According to HSE06, Y6Pd2LiAg3 intermetallic [I4mm] has a density of states within about 0.4 eV of the Fermi level of 0.588 states/eV per atom. According to HSE06, Y3Au2Ga [P4/mmm] (-0.75% uniaxial strain along [100]) (remark: without LO-TO splitting) has a highest zone-center phonon frequency of 172 cm⁻¹. At the LDA level, titanium tantalum gallium carbide (Ti3TaGa2C2) [P3m1] shows a volume of 13.2 Å³ per atom. According to HSE06, iron gallium telluride (FeGa2Te4) [P-42m] (uniaxial strain ∥ [001]: -3.6%, transverse dimensions constant) (remark: not the ground state) has a largest spin moment on one atom of 3.588 μB, an energy relative to the unstrained cell of 6.414 meV/atom and a uniaxial stress, positive in tension of -1.869 GPa. When NiWO4 (monoclinic wolframite, P2/c) is measured, the highest zone-centre phonon is 892 cm⁻¹ (single crystal, 300 K, polarized Raman scattering). At the HSE06 level, nickel tungsten oxide [P-1] (remark: not the ground state; without LO-TO splitting) shows a highest zone-center phonon frequency of 915 cm⁻¹. At the r²SCAN level, As7NSn4 [R3] shows a density of states within about 0.4 eV of the Fermi level of 0.305 states/eV per atom. At the PBEsol level, YRhTe [F-43m] shows a mean electron effective mass of 0.12 electron masses. At the PBEsol level, YTiWIr2 intermetallic [I-4m2] shows a bulk modulus of 187 GPa. According to MACE-MPA-0 (machine-learned potential), strontium nickel zinc germanide (SrNiZnGe2) [I4mm] has a shear modulus (Hill average) of 34.79 GPa, a Young's modulus (Hill average) of 89.20 GPa, an elastic constant C11 of 118.8 GPa, an elastic constant C12 of 33.05 GPa, an elastic constant C13 of 49.36 GPa and an elastic constant C33 of 113.3 GPa. When ZnS (4H, P63mc) at ambient pressure is measured, the band gap is 3.85 eV. At the GW (G0W0 from HSE06) level, 4H-ZnS [P63mc] (at 2.5 GPa) shows a calculated band gap of 4.06 eV. According to PBEsol, ordered SrGa1.5Al0.5 [P-6m2] has a resistivity from phonons at 300 K (in the basal plane) of 28.89 μΩ cm, a resistivity from phonons at 300 K (along c) of 68.33 μΩ cm, an electron-phonon coupling constant λ of 0.410 and an electrons' mean free path at 300 K of 6.585 nm. According to SCAN0, Y2O2Te [I4/mmm] (+0.8% uniaxial strain along [100]) has a calculated smallest direct gap of 3.994 eV. At the MACE-MPA-0 (machine-learned potential) level, Sr2ZnO2ClBr [I4mm] (remark: without LO-TO splitting) shows a highest zone-center phonon frequency of 456 cm⁻¹. According to OFR2, Pt5Mg [P4/mmm] has a calculated band gap of 0.00 eV. At the r²SCAN level, La2OSeF2 [R-3m] shows a hole mass (harmonic mean over directions) of 1.233 m_e. According to PBEsol, CGeSi [P3m1] (under uniaxial strain of -3% in the [0001] direction) has a lowest optical phonon at the zone centre (negative if imaginary) of 76.37 cm⁻¹.